Calculated properties

formula  symmetry  case  method  remark  result  observed
AuSrSi2P3  #11  -  PBEsol  doubtful  mean electronic relative permittivity 11.94; long-wavelength refractive index (mean over directions) 3.455  -
ordered Cd0.25Zn0.75Te  #115  +1.6% isotropic strain within the (001) plane  LDA  -  energy relative to the unstrained cell 2.531 meV/atom; mean in-plane stress, positive in tension 0.854 GPa  -
Ga2Cu2ZrLa  #187  -  HSE06  -  volume 20 Å³ per atom  -
Al2SrTe4  #97  cell parameters taken from CaAl2Te4  r2SCAN  -  theoretical smallest direct gap 1.957 eV  -
cubic antiperovskite Mg3NAs  -  at a pressure of 5 GPa  PBEsol0  -  volume 14 Å³ per atom  -
Pb2Sb2O4BrCl  #38  +1.6% [001] uniaxial strain, lateral dimensions fixed  r2SCAN  -  lowest optical phonon at the zone centre (negative if imaginary) 54.11 cm⁻¹; mean electronic relative permittivity 5.282; long-wavelength refractive index (mean over directions) 2.298  -
NiMo  #123  cell parameters taken from MoIr  r2SCAN  doubtful  net magnetic moment 0.5 μB per atom  -
hcp Cd  P63/mmc  -0.75% uniaxial strain along [11-20]  r2SCAN  doubtful: the k-mesh, or the interpolation on it, may be too coarse  resistivity at 300 K 12 μΩ cm  unstrained Cd (hcp, P63/mmc): resistivity 7.5 μΩ cm (293 K)
SrZn2Ge2  P-3m1  -  HSE12  -  volume 23 Å³ per atom  -
Ga2InP2As  #119  +1.2% isotropic strain within the (001) plane  r2SCAN  -  strain normal to the (001) plane -1.124 %  -
ZnCN2 (zinc cyanamide)  #122  -1.5% [110] uniaxial strain, lateral dimensions fixed  PBEsol  -  static dielectric constant 7  -
Sb4Se4ICl3  Cm  -  MACE-MPA-0+D3(BJ) (machine-learned potential)  -  bulk modulus 18 GPa  -
ReSSe  #164  -  SCAN  -  theoretical band gap 0.0 eV  ReSSe (alloy, P-1): optical gap 1.39 eV (exciton peak in optical absorption)
BeCd3S2Te2  #156  at a pressure of 6 GPa  HSE06  -  lowest optical phonon at the zone centre (negative if imaginary) 11.38 cm⁻¹  -
AgAlS2  P-4m2  at 1 GPa  r2SCAN+D3(BJ)-ATM  without LO-TO splitting  highest zone-center phonon frequency 481 cm⁻¹  -
W2N  P63/mmc  +1.6% biaxial strain in the (0001) plane  PBEsol  -  density of states within about 0.2 eV of the Fermi level 0.689 states/eV per atom; energy relative to the unstrained cell 13.86 meV/atom; mean in-plane stress, positive in tension 11.22 GPa  -
TiPt6Si4  P-6m2  -  PET-OMat-S (machine-learned potential)  without LO-TO splitting  highest zone-center phonon frequency 454 cm⁻¹  -
Y2SbTe  #123  cell parameters taken from In2SbTe  HSE06  without LO-TO splitting  highest zone-center phonon frequency 184 cm⁻¹  -
PbLi2GeSe4  #121  -  HSE06  -  volume 24 Å³ per atom  -
ZrLi2KCsSe4  #3  -  HSE06  -  formation energy -1.5 eV per atom  -
NbTiHfN3  #107  -  MACE-MPA-0 (machine-learned potential)  -  volume 11 Å³ per atom  -
CdPdTi6  #200  -  LDA  -  density of states within about 0.2 eV of the Fermi level 1.341 states/eV per atom  -
CdPb2Se3  P-3m1  -  vdW-DF-C09  -  bulk modulus 58 GPa  -
InCd2NaSe3S  #8  -  r2SCAN+rVV10  -  hole mass (harmonic mean over directions) 0.403 m_e  -
Co2CaO6  #162  +2.25% [11-20] uniaxial strain, lateral dimensions fixed  r2SCAN  doubtful: the cells may differ in a second way, such as a distortion that only some of them made, so their differences needn't come from the stated change  density of states within about 0.2 eV of the Fermi level 0.468 states/eV per atom; energy relative to the unstrained cell 3.131 meV/atom  -
InGaPSb  R3m  +3.6% uniaxial strain along [0001], other dimensions held  PBEsol  -  density of states within about 0.2 eV of the Fermi level 0.109 states/eV per atom; energy relative to the unstrained cell 11.50 meV/atom; uniaxial stress, positive in tension 3.610 GPa  -
Pt2Ir  #164  -  PBEsol  -  lowest optical phonon at the zone centre (negative if imaginary) 82.67 cm⁻¹; resistivity from phonons at 300 K (in the basal plane) 9.386 μΩ cm; resistivity from phonons at 300 K (along c) 10.31 μΩ cm; electron-phonon coupling constant λ 0.481; electrons' mean free path at 300 K 5.195 nm  -
CaCs2H2F2  #139  -  r2SCAN+D3(BJ)  -  volume 22 Å³ per atom  -
SeO3 (selenium trioxide)  #52  -  r2SCAN  -  highest zone-centre vibration of the computed cell 765.7 cm⁻¹  -
ordered Sn0.25Si0.5Ge0.25  #8  -  PET-MAD-S 1.6 (machine-learned potential)  -  energy of mixing from Si3Ge and Sn3Ge in the C2/m structure 65.22 meV/atom  -
Sc2S3 (scandium sesquisulfide)  #148  at a pressure of 1.5 GPa  AM05  -  volume 21 Å³ per atom  -
Al3Pt2  #164  -  r2SCAN  -  formation energy -1.1 eV per atom  formation enthalpy -475 kJ/mol (quoted from the de Boer and Pretorius compilations)